DFT results

With vdW-DF3-opt2, we obtain for BS (boron monosulfide) in Fmm2 a heat of formation of -0.5 eV atom⁻¹.

With DFT-PBEsol, we obtain for Zn2ZrO4 in C2/m a transverse elastic wave velocity in the polycrystal of 2.812 km s⁻¹ and a Debye temperature Θ_D from the average sound velocity of 401.0 K.

With DFT-PBEsol, we obtain for Al4P3As in Pmm2 a volume of 21 Å^3/atom.

Calculations on B1 hafnium carbide with DFT-PBEsol yield a near-Fermi-level density of states (DOS, window half-width ≈ 0.2 eV) of 0.144 states/eV per atom, a direction-averaged Drude plasma frequency of 3.559 eV and a bulk resistivity × MFP, directional mean of 26.97 10⁻¹⁶ Ω m².

Calculations on SrIrGe2 in R-3m (+2.25% biaxial strain in the (0001) plane, other dimensions held) with HSE12s yield a calculated bandgap of 0.0 eV.

Calculations on Rb2VCl3F in Immm (ε_[001] = +2.4%, uniaxial) with CHGNet 0.3.0 (machine-learned potential) (remark: not the ground state; without LO-TO splitting) yield a highest phonon wavenumber at q = 0 (without LO–TO splitting) of 323 cm-1.

With vdW-DF-cx, we obtain for Zn5SSe4 in I-4 (remark: doubtful: it includes the strain energy of another functional's geometry) a heat of formation of -0.6 eV atom⁻¹.

With sX-LDA, we obtain for Mg5HgO6 in C2/m a calculated bandgap of 3.0 eV.

Calculations on B4P3N in Imm2 with r2SCAN+rVV10 yield an orientationally averaged effective hole mass (harmonic average) of 0.338 mₑ and a maximum phonon frequency at Γ (simulation cell) of 1175 cm-1.

Calculations on PdCuSbO in P4/nmm with PBEsol+DMFT yield a calculated bandgap of 0.0 eV.

Calculations on Zn2Co2N in P4/mmm with HSE03 yield a volume of 12 Å^3/atom.

With PET-OMat-S+D3(BJ) (machine-learned potential), we obtain for RhAlBr6 in C2 a heat of formation of -1.1 eV atom⁻¹.

With PET-OMat-S (machine-learned potential), we obtain for CaZnP in C2/m a volume of 22 Å^3/atom.

With DFT (LDA), we obtain for V3Co2Ir in C2/m (remark: doubtful: it includes the strain energy of another functional's geometry) a mixing enthalpy with respect to P4/mmm VIr and P4/mmm VCo of -1.596 meV per atom.

Calculations on TiNbSnC in P-6m2 with MS2 yield a heat of formation of -0.7 eV atom⁻¹.

With hybrid DFT (HSE06), we obtain for Ba2Au2Sn in Immm (-1.5% biaxial strain in the (100) plane) a lowest optical-branch frequency at the BZ center (negative for an imaginary mode) of 53.59 cm-1.

With DFT-PBEsol, we obtain for Li3Sr3P2Sb in P-62m (remark: doubtful) a static dielectric constant of 17.

With HISS, we obtain for MgRhSb in F-43m (remark: without LO-TO splitting) a highest phonon wavenumber at q = 0 (without LO–TO splitting) of 252 cm-1.

Calculations on InScCu2O2Te2 in P4mm with MS0 yield a calculated bandgap of 0.0 eV.

Calculations on CO2 (carbon dioxide) in P4_2/mnm (external pressure of 6 GPa) with HSE06+D3 yield a length of lattice vector a of 3.887 Å, a unit-cell edge length c of 4.415 Å, a density of 2.192 g/cm^3, a nearest-neighbor distance averaged over all atoms of 1.159 Å, a minimum first-shell distance around O of 1.159 Å and a longest O–neighbour distance in the first coordination sphere of 1.159 Å. When CO2 (solid, Pa-3) at ambient pressure is measured, the density is 1.53 g/cm³.

Calculations on InGaAl2Sb2As2 in Cm (ε = +3.6% along [010], all other strain components zero) with hybrid DFT (HSE06) yield a lowest optical-branch frequency at the BZ center (negative for an imaginary mode) of 47.28 cm-1.

With DFT-PBEsol, we obtain for LaAsO4 (lanthanum arsenate) in I4_1/amd a lowest optical-branch frequency at the BZ center (negative for an imaginary mode) of 84.56 cm-1.

With DFT-PBEsol, we obtain for RbAuS2 in Pmmm a K_0 of 27 GPa.

With SCAN, we obtain for HfRh2Co in P4/mmm (remark: doubtful: it includes the strain energy of another functional's geometry) a heat of formation of -0.7 eV atom⁻¹.

Calculations on Ta2Fe3Mn in R-3m with DFT-PBEsol (remark: doubtful) yield a heat of formation of -0.3 eV atom⁻¹.

With PBEsol+DMFT, we obtain for CrCu5 in P4/mmm (remark: not the ground state) a calculated bandgap of 0.0 eV.

With DD-RSH-CAM, we obtain for Be3ZnSeTe3 in R3m a calculated minimum direct band gap of 2.872 eV.

With PET-MAD-S 1.6 (machine-learned potential), we obtain for Cd2Pb2SeS3 in C2 (lattice parameters set to Cd2Hg2SeS3 values) a lowest optical-branch frequency at the BZ center (negative for an imaginary mode) of -44.92 cm-1.

Calculations on WNi2 in Immm (under biaxial strain of +1% in the (001) plane) with DFT (r2SCAN) (remark: without LO-TO splitting) yield a highest phonon wavenumber at q = 0 (without LO–TO splitting) of 270 cm-1.

Calculations on V6AlGe in Pm-3 with DFT-PBEsol yield a heat of formation of -0.3 eV atom⁻¹.

Calculations on β-TaNO in P21/c (-0.8% biaxial strain in the (010) plane) with rVV10 yield a calculated minimum direct band gap of 2.096 eV. As measured, unstrained TaNO (P21/c) has a smallest direct gap of 2.67 eV (powder, optical).

With hybrid DFT (HSE06), we obtain for ScTi2Zn6 in P6/mmm a calculated bandgap of 0.0 eV.